First-principles data

PET-OMat-S (machine-learned potential) run on monoclinic Cd5ZnTe3SSe2 (Cm) finished: Voigt–Reuss–Hill shear modulus = 15.06 GPa, Young's modulus E in the Hill approximation = 40.25 GPa, frequency of the highest optical mode at Γ in the computed cell = 258.0 cm^-1, ΔH_mix relative to Cd5ZnS4Se2 (Cm) and Cd5ZnTe4Se2 (Cm) = 9.327 meV/atom, ν_H = 0.336, isotropic aggregate V_P = 3.386 km/s
rVV10 run on trigonal Pd3PtS8 (P-3m1) finished: enthalpy of formation = -0.3 eV/atom
MACE-MPA-0 (machine-learned potential) run on orthorhombic Ni2AgSn (Cmcm) finished: B_0 = 118 GPa
r2SCAN meta-GGA run on hexagonal Rb2NaP (P63/mmc) finished: enthalpy of formation = -0.4 eV/atom
PET-OMAD-S (machine-learned potential) run on trigonal WTaNb2C2 (P3m1) (remark: without LO-TO splitting) finished: ω_max(Γ) = 662 cm^-1
r2SCAN+D3(BJ)-ATM run on orthorhombic Mg2SO (Cmmm) finished: cell volume per atom = 17 Å³ per atom
DFT (PBEsol) run on trigonal Fe2In3 (P-3m1) finished: total magnetic moment per atom = 0.8 μ_B/atom
HSE06 hybrid DFT run on cubic MnFe2Sn (Fm-3m) (remark: not the ground state; doubtful) finished: minimum optical phonon frequency ω_min at the Γ point (imaginary modes negative) = -304.3 cm^-1
SevenNet-0 (machine-learned potential) run on Sr2GaO4 (I4/mmm), on the lattice of Sr2AlO4 (remark: without LO-TO splitting) finished: ω_max(Γ) = 651 cm^-1
r2SCAN meta-GGA run on tetragonal BiOBr (P4/nmm) finished: cell volume per atom = 22 Å³ per atom; vs experiment: volume 20.64 Å³/atom (diffraction)
DFT (PBEsol) run on InAl3Sb4 (P-43m) (remark: without LO-TO splitting) finished: ω_max(Γ) = 320 cm^-1
TASK run on trigonal DyV2O6 (P-31m) finished: total magnetic moment per atom = 0.4 μ_B/atom
WC run on rhombohedral Cu3NbSe3Te (R3m) finished: direction-averaged hole mass m_h (harmonic mean) = 0.524 m0
r2SCAN meta-GGA run on rhombohedral Pb3CdSnTe5 (R3m) (remark: without LO-TO splitting) finished: ω_max(Γ) = 129 cm^-1
r2SCAN meta-GGA run on orthorhombic BaAl2Se2Te2 (Cccm) finished: ε_∞ (isotropic average) = 5.300, direction-averaged n(0) = 2.302
SCAN+rVV10 run on orthorhombic ZrMoTe4 (Pmmn) finished: enthalpy of formation = -0.5 eV/atom
r2SCAN meta-GGA run on monoclinic InNbO4 (C2/m), on the lattice of GaNbO4 finished: computed VBM–CBM gap = 4.1 eV
evGW0@r2SCAN run on trigonal ordered Mg0.25Cd0.75Te (P3m1) finished: computed minimum direct band gap = 2.125 eV
OFR2 run on monoclinic Ti4Co7Ni (P2/m) finished: DOS near E_F (about ±0.4 eV) = 1.356 states/eV per atom
MS-B86bl run on V5Pd (Cmmm), -0.75% uniaxial strain along [001] finished: cell volume per atom = 13 Å³ per atom
r2SCAN meta-GGA run on tetragonal ZrZn (P4/mmm) (remark: doubtful) finished: average v_F = 3.110 10⁵ m/s, polarization-averaged intraband plasma energy = 1.896 eV, free-carrier plasma energy in the ab plane = 1.913 eV, intraband plasma energy for polarisation parallel to the c axis = 1.861 eV, mean ρ_0 × λ over crystal directions = 58.93 10⁻¹⁶ Ω m², ρ_0λ within the basal plane = 58.20 10⁻¹⁶ Ω m²
r2SCAN meta-GGA run on rhombohedral Pd3Mg (R-3m) finished: cell volume per atom = 15 Å³ per atom
PET-OMat-S (machine-learned potential) run on Sn2Cd3SSe4 (Imm2) finished: minimum optical phonon frequency ω_min at the Γ point (imaginary modes negative) = 18.60 cm^-1
r2SCAN meta-GGA run on trigonal ordered Mg0.5Zn0.5O (P3m1), +1.5% uniaxial strain along [0001] finished: mean transverse normal strain = -0.445 %